Computed values

tetragonal Ta2Co in I4/mcm (+2% biaxial strain parallel to (110)) was studied in PBEsol, where its volume equals 15.3 Å3/atom. When unstrained Ta2Co (I4/mcm) is measured, the volume is 15.49 Å³/atom (diffraction).
rhombohedral Nb2Co3Cu in R-3m (-2% biaxial strain parallel to (10-10)) was studied in PBEsol, where its volume equals 12.2 Å3/atom.
trigonal Y2Pt3PdGa2 in P3m1 was studied in HSE06, where its volume equals 18.7 Å3/atom.
Within PBEsol, tetragonal Pt4Cu3Al in I4/mmm is found to have a volume of 13.5 Å3/atom.
Within rVV10, orthorhombic CH4N2O in P2_12_12 (remark: doubtful) is found to have a volume of 8.1 Å3/atom.
tetragonal Mg2GdAu in I4/mmm was studied in HSEsol, where its volume equals 20.4 Å3/atom.
Within PET-MAD-S 1.6 (machine-learned potential), tetragonal Cu3ZnAl2 in P4/mmm is found to have a volume of 12.7 Å3/atom.
cubic K2RbAsF6 in Fm-3m was studied in PET-MAD-S 1.6 (machine-learned potential), where its volume equals 19.9 Å3/atom.
Within r²SCAN, hexagonal LaNiAs in P6_3/mmc is found to have a volume of 20.5 Å3/atom.
Within LDA, monoclinic Zn3Sb2 in C2/m is found to have a volume of 23.2 Å3/atom.
Within r²SCAN, CsCl-type RuGa (+0.75% biaxial strain parallel to (001)) is found to have a volume of 13.6 Å3/atom. As measured, unstrained RuGa (Pm-3m) has a volume of 13.64 Å³/atom (diffraction).
Within MS2, rhombohedral LaCoO3 (-1% biaxial strain parallel to (0001)) is found to have a volume of 10.8 Å3/atom. Experimentally, unstrained LaCoO3 (Pm-3m) has a volume of 11.15 Å³/atom (diffraction).